Calculated properties

half-Heusler TiNiSi, (110) biaxial strain, ε = -3.6%
functional: rev-vdW-DF2
calculated band gap E$_{g}$: 0.64 eV

Ru$_{3}$AgS$_{3}$ (space group P6$_{3}$/m)
functional: PET-MAD-S 1.6 (machine-learned potential)
shear modulus (VRH average): 21.30 GPa
VRH-averaged elastic modulus E: 57.99 GPa
single-crystal elastic constant C11: 95.02 GPa
single-crystal elastic constant C12: 47.68 GPa
single-crystal elastic constant C13: 31.82 GPa
single-crystal elastic constant C33: 254.3 GPa

fluorite-type nickel disilicide, at p = 12 GPa
functional: r2SCAN
density of states within about 0.2 eV of the Fermi energy: 0.265 states/eV per atom
mean magnitude of the group velocity on the Fermi surface: 6.983 10⁵ m/s

diamond cubic tin
functional: PBEsol
volume: 34.9 Å3/atom
experiment: volume 34.19 Å³/atom (diffraction)